DFT results

When Ti2GeO6 (No. 5) is calculated with MACE-MPA-0+D3(BJ) (machine-learned potential) (remark: without LO-TO splitting), the ω_max(Γ) is 873 cm^-1.
We ran DFT-PBE on double perovskite ScPb2SbO6 (remark: without LO-TO splitting) and found that its ω_max(Γ) is 762 cm^-1.
We ran DFT-PBE on MgY2Se4 (No. 187) (remark: without LO-TO splitting) and found that its ω_max(Γ) is 292 cm^-1.
As measured, MoS2 (P63/mmc) has a highest zone-centre phonon of 470 cm⁻¹ (300 K, infrared reflectivity). When 3R-MoS2 (R3m) is calculated with PBE+D3(BJ) (remark: without LO-TO splitting), the ω_max(Γ) is 463 cm^-1.
When HfPtSi (No. 216) is calculated with PET-OMat-S+D3(BJ) (machine-learned potential) (remark: without LO-TO splitting), the ω_max(Γ) is 269 cm^-1.
When a nanosheet of HfSe2 is calculated with DFT-r2SCAN (remark: without LO-TO splitting), the ω_max(Γ) is 231 cm^-1.
As measured, AlN (F-43m) has a highest zone-centre phonon of 646 cm⁻¹ (film, infrared spectroscopic ellipsometry). We ran DFT-PBE on AlN (-1% biaxial strain in the (10-10) plane) (remark: without LO-TO splitting) and found that its ω_max(Γ) is 720 cm^-1.
Measurements on Si0.5Ge0.5 (diamond-type random alloy, Fd-3m) find a highest zone-centre phonon of 490 cm⁻¹ (film, 300 K, Raman scattering). When SiGe (No. 51) (+1.8% shear strain between [010] and [100]) is calculated with Tersoff (force field) (remark: without LO-TO splitting), the ω_max(Γ) is 511 cm^-1.
In the lab, FeSi (P213) shows a highest zone-centre phonon of 454 cm⁻¹ (cubic B20, single crystal, 4 K, far-infrared reflectivity). We ran SevenNet-0 (machine-learned potential) on epsilon-FeSi (No. 198) (remark: without LO-TO splitting) and found that its ω_max(Γ) is 397 cm^-1.
When InGa2AlSb4 (No. 8) is calculated with PET-OMat-S (machine-learned potential) (remark: without LO-TO splitting), the ω_max(Γ) is 297 cm^-1.
We ran EAM (force field) on Mo3Pd (No. 221) (remark: without LO-TO splitting) and found that its ω_max(Γ) is 197 cm^-1.
When CaPbSn2O6 (No. 123) is calculated with MACE-MPA-0 (machine-learned potential) (remark: without LO-TO splitting), the ω_max(Γ) is 752 cm^-1.
In the lab, unstrained ZnCO3 (R-3c) shows a highest zone-centre phonon of 1408 cm⁻¹ (powder, Raman). We ran DFT-PBEsol on calcite-type ZnCO3 (-1.2% uniaxial strain along [0001]) (remark: without LO-TO splitting) and found that its ω_max(Γ) is 1407 cm^-1.
When Na2YS2F (No. 65) is calculated with SevenNet-0 (machine-learned potential) (remark: without LO-TO splitting), the ω_max(Γ) is 374 cm^-1.
When BeZnSeTe (No. 156) (+1.5% biaxial strain in the (0001) plane, other dimensions held) is calculated with DFT-PBE (remark: without LO-TO splitting), the ω_max(Γ) is 481 cm^-1.
In the lab, unstrained Te (crystalline tellurium, P3121) shows a highest zone-centre phonon of 142 cm⁻¹ (Raman scattering). We ran CHGNet 0.3.0 (machine-learned potential) on t-Te (-1% biaxial strain in the (0001) plane) (remark: doubtful: it relaxed to a cell whose proportions differ from the given one's by over 8%; without LO-TO splitting) and found that its ω_max(Γ) is 147 cm^-1.
When Cd2GaTaAs4 (Pmm2) is calculated with PET-OMat-S (machine-learned potential) (remark: without LO-TO splitting), the ω_max(Γ) is 247 cm^-1.
Experiment gives GaN (P63mc) a highest zone-centre phonon of 692 cm⁻¹ (300 K, inelastic x-ray scattering). We ran revPBE+D3(BJ) on GaN (remark: without LO-TO splitting) and found that its ω_max(Γ) is 682 cm^-1.
When hcp Re (+3% biaxial strain in the (11-20) plane) is calculated with PET-OMat-S (machine-learned potential) (remark: without LO-TO splitting), the ω_max(Γ) is 108 cm^-1.
When BiP (No. 160) is calculated with DFT (LDA) (remark: without LO-TO splitting), the ω_max(Γ) is 198 cm^-1.
We ran PBEsol+D3(BJ) on HgZnSeTe (No. 160) (+2.4% biaxial strain in the (0001) plane) (remark: without LO-TO splitting) and found that its ω_max(Γ) is 214 cm^-1.
In experiments on unstrained C (diamond, Fd-3m), the highest zone-centre phonon is 1332 cm⁻¹ (single crystal, Raman). When diamond (C) (-2% uniaxial strain along [001]) is calculated with DFT-PBE (remark: without LO-TO splitting), the ω_max(Γ) is 1323 cm^-1.
As measured, GaAs (P63mc) has a highest zone-centre phonon of 267 cm⁻¹ (nanostructure, Raman scattering at room temperature). We ran bond-order (force field) on WZ GaAs (+1.5% uniaxial strain along [0001], other dimensions held) (remark: without LO-TO splitting) and found that its ω_max(Γ) is 304 cm^-1.
When ScGaAl2N4 (Pm) is calculated with MACE-MPA-0 (machine-learned potential) (remark: without LO-TO splitting), the ω_max(Γ) is 669 cm^-1.
When beta1-Ni3Si is calculated with DFT-PBEsol (remark: without LO-TO splitting), the ω_max(Γ) is 337 cm^-1.
When InGaPAs (No. 25) (-0.75% biaxial strain in the (001) plane) is calculated with MACE-MPA-0+D3(BJ) (machine-learned potential) (remark: without LO-TO splitting), the ω_max(Γ) is 326 cm^-1.
When CdZnS2 (No. 115) (on the lattice of CdZnSe2) is calculated with DFT-r2SCAN (remark: without LO-TO splitting), the ω_max(Γ) is 256 cm^-1.
When ScBiAl2O6 (No. 146) is calculated with PET-OMat-S (machine-learned potential) (remark: without LO-TO splitting), the ω_max(Γ) is 696 cm^-1.
We ran DFT-PBEsol on BeS2 (No. 66) (remark: without LO-TO splitting) and found that its ω_max(Γ) is 767 cm^-1.
We ran EAM (force field) on FePd2Pt (Pmmm) (remark: without LO-TO splitting) and found that its ω_max(Γ) is 235 cm^-1.
As measured, unstrained GaS (β, P63/mmc) has a highest zone-centre phonon of 359.9 cm⁻¹ (298 K, A1g mode, Raman). We ran PBE+D3(BJ) on β-GaS (-1.5% uniaxial strain along [1-100]) (remark: without LO-TO splitting) and found that its ω_max(Γ) is 363 cm^-1.
In the lab, GaP (F-43m) shows a highest zone-centre phonon of 365 cm⁻¹ (zincblende, quoted experimental phonon frequency). When zinc-blende GaP (F-43m) is calculated with DFT (LDA) (remark: without LO-TO splitting), the ω_max(Γ) is 368 cm^-1.